DFT results

1. SnPbSi2O8 (space group P2/m, #10): N12 V/N 10 Å³/atom
2. intermetallic NbIr3 (space group Pm-3m, #221), +1.5% biaxial strain in the (001) plane: AM05 V/N 15 Å³/atom [experimental value: unstrained NbIr3 (Pm-3m): volume = 14.75 Å³/atom (diffraction)]
3. BSF (space group Amm2): rVV10 V/N 17 Å³/atom
4. LaYCN2O2 (space group P3m1, #156), at 10 GPa: DFT (PBEsol) V/N 14 Å³/atom
5. intermetallic HfTiMoAg (space group P4mm, #99): DFT (PBEsol) V/N 17 Å³/atom
6. Zr4Bi3AsSe4 (space group Cm, #8): DFT (PBEsol) V/N 23 Å³/atom
7. beta-Sn, +0.5% uniaxial strain along [001]: LDA+SOC V/N 26 Å³/atom [experimental value: unstrained Sn (I41/amd): volume = 27.05 Å³/atom (diffraction)]
8. SnGe5S2Te4 (space group Cm), -2% uniaxial strain along [100]: DFT (PBEsol) (remark: doubtful: the cells may differ in a second way, such as a distortion that only some of them made, so their differences needn't come from the stated change) V/N 25 Å³/atom
9. In4Ga3P3As4 (space group R3m): PET-OMAD-S (machine-learned potential) V/N 25 Å³/atom
10. Sr3Ga2SnPb (space group Imm2): PET-OMAD-S (machine-learned potential) V/N 31 Å³/atom
11. intermetallic BaLiCu2 (space group R3m, #160): DFT (PBEsol) V/N 22 Å³/atom
12. PF5 (space group P6_3/mmc, #194), at 0.5 GPa: vdW-DF2 V/N 12 Å³/atom
13. ordered Sn0.1Si0.3Ge0.6 (space group Cm, #8), at 4 GPa: GFN1-xTB (tight binding) V/N 23 Å³/atom
14. CdHg3S3Se (space group R3m, #160): r2SCAN+rVV10 V/N 26 Å³/atom
15. CSiGe2 (space group Pmm2): DFT (PBEsol) V/N 16 Å³/atom
16. intermetallic Nb6Cu3Ag (space group Amm2, #38): PET-OMat-S (machine-learned potential) V/N 17 Å³/atom
17. CaEuPdPtGe6 (space group Amm2, #38): PET-OMat-S (machine-learned potential) V/N 21 Å³/atom
18. Pt4Pd6LiAg (space group I4/mmm): MACE-MPA-0 (machine-learned potential) V/N 16 Å³/atom
19. C2FNO (space group P-1): rVV10 V/N 15 Å³/atom
20. Be2SnSiAs4 (space group I-4, #82), +1.6% biaxial strain in the (110) plane: hybrid DFT (HSE06) V/N 21 Å³/atom
21. barium lead tungsten oxide BaPbW2O6 (space group Fm-3m, #225): r2SCAN+rVV10 V/N 13 Å³/atom
22. In2AlGaS6 (space group P1): PET-MAD-S 1.6 (machine-learned potential) V/N 24 Å³/atom
23. intermetallic VCu2 (space group Immm, #71): HISS V/N 12 Å³/atom
24. rhombohedral BaTiO3 (space group R3m, #160), +0.75% uniaxial strain along [11-20]: rigid-ion Morse (force field) (remark: doubtful) V/N 13 Å³/atom [experimental value: unstrained BaTiO3 (R3m): volume = 12.84 Å³/atom (diffraction)]